## MgS (magnesium sulfide) in P63mc
r²SCAN results
mean atomic volume: 22.7 Å³/atom
experiment: MgS (Fm-3m): volume = 17.61 Å³/atom (diffraction)

## TiV2TaC4 in Pmm2
SOGGA results
mean atomic volume: 9.6 Å³/atom

## MgSeS in Cm
MS0 results
mean atomic volume: 22.6 Å³/atom

## ZrGaAl2 in I4/mmm
GGA-PBEsol results
mean atomic volume: 17.2 Å³/atom

## hexagonal zirconium monoxide in P-62m, +1.6% strain applied along the [1-100] axis
LAK results
mean atomic volume: 13.4 Å³/atom
experiment: unstrained ZrO (Fm-3m): volume = 12.33 Å³/atom (diffraction)

## Nb5Mo in P4/mmm
r2SCAN-L results
mean atomic volume: 17.7 Å³/atom

## Ti2InC MAX phase, -1.5% strain applied along the [0001] axis
HSE results
mean atomic volume: 14.7 Å³/atom

## NbSi2C3 in I-4m2
GGA-PBEsol results
mean atomic volume: 11.6 Å³/atom

## Ge4SnSSe4 in R3m
HSE results
mean atomic volume: 23.8 Å³/atom

## wolframite-type magnesium molybdate, at p = 6 GPa
GGA-PBEsol results
mean atomic volume: 10.4 Å³/atom
experiment: MgMoO4 (C2/m) at ambient pressure: volume = 13.23 Å³/atom (293 K, diffraction)

## Mg2CdTeSe2 in P21
WC results
mean atomic volume: 29.4 Å³/atom

## BaN6 (barium azide) in P21/m
r2SCAN+SOC results
mean atomic volume: 16.2 Å³/atom

## Mg3AgAl3Ge2 in P-62m
revTPSS results
mean atomic volume: 17.9 Å³/atom

## NbSi4C5 in P3m1
GGA-PBEsol results
mean atomic volume: 11.1 Å³/atom

## TiNi2 in Fd-3m
optB86b-vdW results
mean atomic volume: 12.3 Å³/atom

## PdAl2Se4 in I-42m
GGA-PBEsol results
mean atomic volume: 22.9 Å³/atom

## HgTe in F-43m
WC results
mean atomic volume: 34.8 Å³/atom
experiment: volume = 33.70 Å³/atom (diffraction)

## Cd6HfO8 in Fm-3m
r²SCAN results
mean atomic volume: 13.8 Å³/atom

## LiRhS2 in R-3m
GGA-PBEsol results
mean atomic volume: 15.6 Å³/atom

## IrPdGe in P-62m
r2SCAN+SOC results
mean atomic volume: 15.1 Å³/atom

## BaMgC2N4 in P2/m
TM results
mean atomic volume: 14.3 Å³/atom

## Pd2AuSn2 in P3m1
r2SCAN+SOC results
mean atomic volume: 19.5 Å³/atom

## LaYCu2S4 in P-3m1, under biaxial strain of +1.5% in the (11-20) plane
PET-OMat-S+D3(BJ) (machine-learned potential) results
mean atomic volume: 27.0 Å³/atom

## 2H-gallium arsenide, under biaxial strain of -0.5% in the (11-20) plane
GGA-PBEsol results
mean atomic volume: 22.5 Å³/atom
experiment: unstrained GaAs (F-43m): volume = 22.59 Å³/atom (diffraction)

## Nb5Ni in Cmmm
vdW-DF3-opt1 results
mean atomic volume: 16.4 Å³/atom
experiment: Nb5Ni (Fd-3m): volume = 16.44 Å³/atom (diffraction)

## A15 Ta3Sn
r2SCAN+SOC results
mean atomic volume: 18.5 Å³/atom
experiment: volume = 18.36 Å³/atom (diffraction)

## TiPt5 in Cmmm
GGA-PBEsol results
mean atomic volume: 14.9 Å³/atom

## Zn2SnTe4 in I-4
GGA-PBEsol results
mean atomic volume: 30.8 Å³/atom

## Sn7S3Se4 in R3m
DFT-LDA results
mean atomic volume: 24.5 Å³/atom

## LiScTe2 in P-3m1
GGA-PBEsol results
mean atomic volume: 24.6 Å³/atom

## Cs2SrZn2S4 in C2/m
r²SCAN results
mean atomic volume: 28.2 Å³/atom

## Mn3Al in Fm-3m
OFR2 results
remark: not the ground state; doubtful
mean atomic volume: 11.5 Å³/atom